| crystal | space group | case | functional | remark | volume per atom [A^3/atom] | expt. |
|---|---|---|---|---|---|---|
| BaPd2PSb | P4mm | (001) plane strained biaxially by +2% | PBE | - | 24.3 | - |
| Ni4Al2BiSb | Pm | -0.5% axial strain in the [001] direction | PET-OMat-S (machine-learned potential) | - | 15.3 | - |
| VW2N3 | R32 | -2.4% biaxial strain in the (0001) plane | PET-OMat-S (machine-learned potential) | - | 9.5 | - |
| cubic PbHfO3 | Pm-3m | at 4 GPa | SevenNet-l3i5 (machine-learned potential) | - | 14.0 | PbHfO3 (Pbam) at ambient pressure: volume = 14.10 Å³/atom (100 K, diffraction) |
| Sr2ZrTiO6 | I4/m | (110) plane strained biaxially by -1.5% | PET-OMat-S (machine-learned potential) | - | 12.9 | - |
| Fe | Im-3m | - | PET-OMat-S (machine-learned potential) | - | 11.4 | volume = 11.76 Å³/atom (298 K, diffraction) |
| WCrP4 | Cm | - | MACE-MPA-0 (machine-learned potential) | - | 14.0 | - |
| RbLaTiO4 | I4mm | (100) plane strained biaxially by -0.8% | CHGNet 0.3.0 (machine-learned potential) | - | 16.9 | - |
| frankdicksonite (BaF2) | - | - | PBEsol | - | 19.5 | volume = 19.86 Å³/atom (diffraction) |
| alpha-GeSe | Pnma | -0.75% uniaxial strain along [001] | LDA | doubtful: it relaxed to a cell whose proportions differ from the given one's by over 8% | 21.3 | unstrained GeSe (Pnma): volume = 22.91 Å³/atom (diffraction) |
| Pb4SnS3Se2 | I4mm | +0.5% axial strain in the [100] direction | PBEsol | - | 26.4 | - |
| B2NP | P-6m2 | - | rev-vdW-DF2 | - | 12.4 | - |